Calculated properties

According to PBE, monoclinic PdCo$_2$NiO$_4$ (palladium cobalt nickel oxide) (space group P2/m) (-0.75% isotropic strain within the (100) plane) has a volume of 10.1 A^3/atom.

According to PW91, monoclinic ordered Zr$_{0.25}$Ti$_{1.75}$N (space group Cm) (-2% isotropic strain within the (001) plane) has a volume of 12.7 A^3/atom.

According to MACE-MPA-0+D3(BJ) (machine-learned potential), Ba3ZrTi2O9 (space group Cmmm) (-1.5% uniaxial strain along [100]) has a volume of 13.5 A^3/atom.

At the PBE level, rhombohedral NbGaCGe (space group R3m) shows a volume of 17.4 A^3/atom.

According to GFN1-xTB (tight binding), tetragonal In$_2$GaAlP$_4$ (indium gallium aluminum phosphide) (space group P$\bar{4}$m2) (-1% isotropic strain within the (001) plane) has a volume of 23.6 A^3/atom.

At the PBE level, rhombohedral intermetallic AgCuAl$_2$ (space group R3m) (-1% isotropic strain within the (11$\bar{2}$0) plane) shows a volume of 15.4 A^3/atom.

At the r2SCAN level, Cr2WHfN4 (space group P3m1) (-2% biaxial strain in the (0001) plane) (remark: doubtful) shows a volume of 9.3 A^3/atom.

At the PBEsol level, tetragonal ReWMo$_2$O$_{12}$ (rhenium tungsten molybdenum oxide) (space group I4mm) (-1.2% [001] uniaxial strain) shows a volume of 13.6 A^3/atom.

According to PET-OMAD-S (machine-learned potential), GeSi4 (space group R-3m) has a volume of 20.5 A^3/atom.

According to PBE+D3(BJ), AuGaS2 (space group P-6m2) has a volume of 22.5 A^3/atom.

At the EAM (force field) level, orthorhombic intermetallic Fe$_8$Co$_5$Pd$_3$ (space group Cmm2) (+3% isotropic strain within the (001) plane) (remark: doubtful: it relaxed to a cell whose proportions differ from the given one's by over 8%) shows a volume of 12.4 A^3/atom.

At the SevenNet-0 (machine-learned potential) level, rhombohedral ordered SnSe$_{0.5}$Te$_{0.5}$ (space group R$\bar{3}$m) shows a volume of 30.2 A^3/atom.

At the PBEsol level, cubic cesium sodium indium chloride (space group Fm$\bar{3}$m) (+1.6% isotropic strain within the (001) plane) shows a volume of 29.6 A^3/atom.

At the PET-OMat-S (machine-learned potential) level, trigonal intermetallic Ti$_2$CoCuSn$_2$ (space group P3m1) shows a volume of 17.1 A^3/atom.

At the PET-OMat-S (machine-learned potential) level, orthorhombic intermetallic TiFe$_3$Co$_2$ (space group Cmmm) shows a volume of 12.0 A^3/atom.

According to WC, tetragonal bismuth oxyselenide (space group I4/mmm) has a volume of 18.8 A^3/atom. In the lab, Bi2O2Se (I4/mmm) shows a volume of 18.49 Å³/atom (diffraction).

According to PBEsol, BaSrHf2O6 (space group P4/mmm) has a volume of 14.1 A^3/atom.

According to LDA, triclinic In$_2$YAlN$_4$ (indium yttrium aluminum nitride) (space group P1) has a volume of 14.3 A^3/atom.

At the PET-OMAD-S (machine-learned potential) level, Y2Sc2InN5 (space group R3m) (-0.75% uniaxial strain along [0001]) shows a volume of 12.6 A^3/atom.

At the r2SCAN level, Na3Bi (space group Fm-3m) shows a volume of 27.5 A^3/atom.

According to PBE, Nb2CSi (space group Pmmn) has a volume of 14.3 A^3/atom.

According to PBEsol, tetragonal PbCuSe$_2$ (lead copper selenide) (space group P4/mmm) has a volume of 22.4 A^3/atom.

At the PBEsol level, trigonal Ag$_3$Li$_3$PAs (space group P3m1) (P = 20 GPa) shows a volume of 13.1 A^3/atom.

At the PBEsol level, cubic Ba$_2$ZrSnO$_6$ (barium zirconium tin oxide) (space group Fm$\bar{3}$m) shows a volume of 14.5 A^3/atom.

At the PBE+D3(BJ) level, In3Se2S (space group Cm) (-1% biaxial strain in the (100) plane) shows a volume of 27.9 A^3/atom.

At the SevenNet-0+D3(BJ) (machine-learned potential) level, monoclinic SnSi$_2$O$_6$ (space group C2) (-1.6% isotropic strain within the (001) plane) shows a volume of 13.7 A^3/atom.

At the PBEsol level, orthorhombic CdCoF$_4$ (cadmium cobalt fluoride) (space group Cmmm) shows a volume of 13.3 A^3/atom.

At the PBE level, bcc potassium metal shows a volume of 73.6 A^3/atom. When it is measured, the volume is 71.77 Å³/atom (66 K, diffraction).

According to GFN1-xTB (tight binding), WZ indium(III) phosphide (+1.2% [0001] uniaxial strain) has a volume of 26.9 A^3/atom. Experimentally, unstrained InP (F-43m) has a volume of 25.41 Å³/atom (diffraction).

At the GFN1-xTB (tight binding) level, rhombohedral Mo$_6$SbS$_8$ (space group R$\bar{3}$) shows a volume of 18.5 A^3/atom.

According to PBEsol, orthorhombic diruthenium phosphide (space group Pnma) (-0.5% isotropic strain within the (001) plane) has a volume of 12.9 A^3/atom. In the lab, unstrained Ru2P (Pnma) shows a volume of 13.09 Å³/atom (diffraction).

At the MACE-MPA-0 (machine-learned potential) level, rhombohedral InGa$_4$AlP$_6$ (indium gallium aluminum phosphide) (space group R3) (-1% isotropic strain within the (0001) plane) shows a volume of 21.6 A^3/atom.